{"formula": "SiC", "sg": "P63/mmc", "case": "-2% uniaxial strain along [11-20]", "xc": "CHGNet 0.3.0 (machine-learned potential)", "volume [Å^3/atom]": 8.3, "measured": "unstrained SiC (R3m): volume = 10.33 Å³/atom (diffraction)"}
{"formula": "rock salt KF", "case": "+2.4% (001) biaxial strain", "xc": "r2SCAN meta-GGA", "volume [Å^3/atom]": 19.5, "measured": "unstrained KF (Fm-3m): volume = 19.11 Å³/atom (diffraction)"}
{"formula": "cubic K2TeCl6", "sg": "No. 225", "xc": "DFT (PBEsol)", "volume [Å^3/atom]": 28.4, "measured": "volume = 28.96 Å³/atom (diffraction)"}
{"formula": "GaAlNP", "sg": "Cm", "case": "-2% biaxial strain in the (010) plane", "xc": "PET-MAD-S 1.6 (machine-learned potential)", "volume [Å^3/atom]": 14.6}
{"formula": "tetragonal BaPbSr2Hf4O12", "sg": "No. 139", "xc": "PET-OMat-S (machine-learned potential)", "volume [Å^3/atom]": 14.4}
{"formula": "tetragonal HfTaGe2", "sg": "No. 123", "xc": "r2SCAN meta-GGA", "volume [Å^3/atom]": 18.7}
{"formula": "tetragonal Ba2TiTaO6", "sg": "No. 123", "case": "-2.25% (001) biaxial strain", "xc": "vdW-DF-cx", "volume [Å^3/atom]": 12.8}
{"formula": "rhombohedral Pb2CGe", "sg": "No. 160", "xc": "DFT (PBEsol)", "volume [Å^3/atom]": 24.6}
{"formula": "orthorhombic SnGe3S2Se2", "sg": "No. 44", "xc": "rev-vdW-DF2", "volume [Å^3/atom]": 22.8}
{"formula": "monoclinic ordered RuGe0.5Si0.5", "sg": "No. 4", "xc": "DFT (PBE)", "volume [Å^3/atom]": 14.0}
{"formula": "hexagonal CoCuSn2", "sg": "No. 187", "xc": "PET-OMat-S (machine-learned potential)", "volume [Å^3/atom]": 18.2}
{"formula": "BaCaNb2O6", "sg": "P4/mmm", "xc": "CHGNet 0.3.0 (machine-learned potential)", "volume [Å^3/atom]": 13.9}